MnFePt6 (P4/mmm) by GGA-PBEsol -> density 18.42 g cm⁻³, average nearest-neighbor distance 2.723 angstrom, a-axis lattice constant 3.863 angstrom, lattice parameter c 7.742 angstrom, average nearest-neighbor distance at the 12-coordinate Pt site 2.733 angstrom
Ni2AgCu (Fm-3m) by GGA-PBEsol -> density 9.809 g cm⁻³, average nearest-neighbor distance 2.513 angstrom, a-axis lattice constant 5.804 angstrom, average nearest-neighbor distance at the 8-coordinate Ni site 2.513 angstrom
Ba3CaTa2O9 (P-3m1) by GGA-PBEsol -> density 7.262 g cm⁻³, average nearest-neighbor distance 2.181 angstrom, a-axis lattice constant 5.894 angstrom, lattice parameter c 7.280 angstrom, average nearest-neighbor distance at the 6-coordinate Ca site 2.256 angstrom [observed: a = 5.903, c = 7.274 Å (powder, time-of-flight neutron diffraction)]
trigonal PtSnSe₄ (No. 164) by PBE+D3(BJ) -> density 7.737 g cm⁻³, average nearest-neighbor distance 2.631 angstrom, a-axis lattice constant 3.812 angstrom, lattice parameter c 10.74 angstrom, average nearest-neighbor distance at the 6-coordinate Sn site 2.726 angstrom